cubic NiWMoAl (No. 216) by r²SCAN -> bulk modulus K 220 GPa
tetragonal PdO (P42/mmc), at 15 GPa by PET-OMAD-S (machine-learned potential) -> bulk modulus K 234 GPa
zinc-blende boron phosphide, at p = 5 GPa by GGA-PBEsol -> bulk modulus K 188 GPa; vs lab value: BP (F-43m) at ambient pressure: bulk modulus = 173 GPa
trigonal ScInAlN$_{3}$ (No. 156) by r²SCAN -> bulk modulus K 219 GPa
NaCl-type lithium bromide by GGA-PBE -> bulk modulus K 26 GPa; vs lab value: bulk modulus = 23.8 GPa (rocksalt, 293 K)
AgRh3 (Pm-3m) by GGA-PBEsol -> bulk modulus K 236 GPa
trigonal HfMoCN (No. 156) by PET-OMAD-S (machine-learned potential) -> bulk modulus K 276 GPa
Al (aluminum) by GGA-PBEsol -> bulk modulus K 83 GPa; vs lab value: bulk modulus = 75 GPa (pure, soft)
trigonal ScGaAlN$_{3}$ (No. 156) by MACE-MPA-0 (machine-learned potential) -> bulk modulus K 225 GPa
NbAl2Ir (P4/mmm) by GGA-PBEsol -> bulk modulus K 192 GPa
cesium tin(IV) iodide double perovskite by GGA-PBEsol -> bulk modulus K 11 GPa
hexagonal Ti (titanium) (No. 191) by GGA-PBEsol -> bulk modulus K 120 GPa; vs lab value: bulk modulus = 111 GPa (polycrystal, resonant ultrasound)